Benchmark for BaNiO3 (P63mc)

Lattice constant c
- calculated, DFT (PBEsol): 4.791 Å
- experiment: 4.83 Å
- experiment: 4.832 Å (BaNiO3 type, hexagonal)
- experiment: 4.808 Å (diffraction)

Volume
- calculated, mBEEF: 13.52 Å³/atom
- calculated, DFT (PBEsol): 12.95 Å³/atom
- calculated, BEEF-vdW: 13.87 Å³/atom
- calculated, DFT (PBE): 13.68 Å³/atom
- calculated, PET-OMat-S (machine-learned potential): 13.62 Å³/atom
- calculated, MACE-MPA-0 (machine-learned potential): 13.67 Å³/atom
- calculated, PBEsol+U: 12.96 Å³/atom
- experiment: 13.20 Å³/atom (diffraction)

Lattice constant a
- calculated, DFT (PBEsol): 5.587 Å
- experiment: 5.631 Å (diffraction)